Computed values

In₂Ni₄YCa (space group Pmm2) was studied in DFT (r2SCAN), where its volume per atom equals 18 A^3/atom.
Within r²SCAN+rVV10, Bi₂ErTl₃Se₆ (space group C2/m) is found to have a volume per atom of 29 A^3/atom.
Within r²SCAN+rVV10, TbSm₃Li₄Te₈ (space group R-3m) is found to have a volume per atom of 29 A^3/atom.
ReLaBaN₄ (space group P2₁/m) was studied in DFT (r2SCAN), where its volume per atom equals 19 A^3/atom.
Within DFT (r2SCAN), PdNiCa (space group Imma) is found to have a volume per atom of 17 A^3/atom.
Y₃Se (space group R-3m) was studied in r²SCAN+rVV10, where its volume per atom equals 30 A^3/atom.
Tl₃K₅O (space group Cmcm) was studied in DFT (r2SCAN), where its volume per atom equals 34 A^3/atom. Experiment gives Tl3K5O (Cmcm) a volume of 33.10 Å³/atom (273 K, diffraction).
Within r²SCAN+rVV10, SnPaHgI₆ (space group P-31c) is found to have a volume per atom of 47 A^3/atom.
Within r²SCAN+U, LiCr2VO6 (space group R3) is found to have a volume per atom of 10 A^3/atom.
Within DFT (r2SCAN), Al₁₄Cu₃S₂₄ (space group Cm) is found to have a volume per atom of 18 A^3/atom.
Within DFT (r2SCAN), Al₁₁AuMg₁₇ (space group Cm) is found to have a volume per atom of 20 A^3/atom.
Within DFT (r2SCAN), GaRu₅Sc₄ (space group P4/mmm) is found to have a volume per atom of 16 A^3/atom.
Zr₂PaK₃Te₆ (space group C2/m) was studied in r²SCAN+rVV10, where its volume per atom equals 32 A^3/atom.
Within DFT (r2SCAN), TlScS₂O₈ (space group C2/m) is found to have a volume per atom of 16 A^3/atom.
C₁₅H₁₂FN₃O (space group P2₁) was studied in r²SCAN+rVV10, where its volume per atom equals 9 A^3/atom.
LaZrTaIr2 (space group I-4m2) was studied in DFT (r2SCAN), where its volume per atom equals 22 A^3/atom.
CaRu2GeP (space group I4mm) was studied in DFT (r2SCAN), where its volume per atom equals 17 A^3/atom.
Within DFT (r2SCAN), Hf₄C₂SbP (space group P-6m2) is found to have a volume per atom of 16 A^3/atom.
In₄Rh₅Mg (space group P4/mmm) was studied in DFT (r2SCAN), where its volume per atom equals 16 A^3/atom.
Zn₂MgSr (space group Pnma) was studied in DFT (r2SCAN), where its volume per atom equals 25 A^3/atom.
Within DFT (r2SCAN), AlGaZnNb (space group I-4m2) is found to have a volume per atom of 16 A^3/atom.
ZnK₂Cl₂F₂ (space group I4/mmm) was studied in DFT (r2SCAN), where its volume per atom equals 20 A^3/atom.
SnAu₁₁La (space group C2/m) was studied in DFT (r2SCAN), where its volume per atom equals 20 A^3/atom.
Within r²SCAN+rVV10, C22H16N2 (space group P-1) is found to have a volume per atom of 10 A^3/atom. Experiment gives C22H16N2 (P-1) a volume of 10.49 Å³/atom (173 K, diffraction).
Within DFT (r2SCAN), BiMg₇ (space group Fm-3m) is found to have a volume per atom of 23 A^3/atom.
Within DFT (r2SCAN), Ni₅Sb₂ (space group C2/m) is found to have a volume per atom of 13 A^3/atom. Measurements on Ni5Sb2 (C2) find a volume of 13.62 Å³/atom (diffraction).
Within DFT (r2SCAN), La11In6Ge4 (space group I4/mmm) is found to have a volume per atom of 30 A^3/atom. In the lab, it shows a volume of 29.20 Å³/atom (diffraction).
Within DFT (r2SCAN), Fr2NaAl3F12 (space group R-3m) is found to have a volume per atom of 15 A^3/atom.
YSc2S (space group R3m) was studied in DFT (r2SCAN), where its volume per atom equals 24 A^3/atom.
MnTbSi (space group P4/nmm) was studied in DFT (r2SCAN), where its volume per atom equals 19 A^3/atom. As measured, MnTbSi (P4/nmm) has a volume of 19.09 Å³/atom (diffraction).
Within DFT (r2SCAN), Os₂Y₃O₁₀ (space group P-1) is found to have a volume per atom of 12 A^3/atom.
MnMoTi₂ (space group P4/mmm) was studied in DFT (r2SCAN), where its volume per atom equals 16 A^3/atom.